DFT results

With MACE-MPA-0 (machine-learned potential), we obtain for K<sub>3</sub>RbSeO<sub>4</sub> (space group R3m, No. 160) (remark: without LO-TO splitting) a top optical phonon of 716 cm-1. With DFT (PBEsol), we obtain for HfNbMo<sub>2</sub>C<sub>2</sub> (space group P3m1, No. 156) a calculated band gap of 0.00 eV. Calculations on Pb<sub>2</sub>VO<sub>4</sub> (space group P4<sub>2</sub>/mbc, No. 135) with PBE+U yield an energy of formation of -1.92 eV/atom. Calculations on ScTaFe<sub>4</sub> (space group P6<sub>3</sub>mc, No. 186) with DFT (PBE) yield a density of states within about 0.4 eV of the Fermi level of 0.923 states/eV per atom, a spin polarisation near the Fermi level of -4.51 % and a largest spin moment on one atom of 1.781 μB. Experiment gives ScTaFe4 (alloy, P63/mmc) an ordered moment of 0.32 μB (for Fe, 1.5 K, neutron powder diffraction). Calculations on LiNb<sub>2</sub>O<sub>5</sub> (space group Cmmm, No. 65) with DFT (PBEsol) yield a volume of 12.0 Å³/atom. With DFT (PBE), we obtain for a sheet of HfVSiGeTe8 a largest spin moment on one atom of 1.204 μB. With AM05, we obtain for matlockite PbFCl a calculated band gap of 3.44 eV. Experiment gives PbFCl (P4/nmm) a band gap of 5.2 eV (single crystal, reflection spectroscopy). Calculations on rock salt AgF (space group Fm-3m, No. 225) (under biaxial strain of -0.5% in the (110) plane) with DFT (PBEsol) yield a density of 7.248 g/cm³, a mean distance to the nearest neighbour of 2.428 Å, a shortest distance from F to its first shell of neighbours of 2.428 Å, a longest distance from F to its first shell of neighbours of 2.447 Å and a strain normal to the (110) plane of 1.071 %. Measurements on unstrained AgF (rock salt (B1), Fm-3m) find a density of 7.076 g/cm³.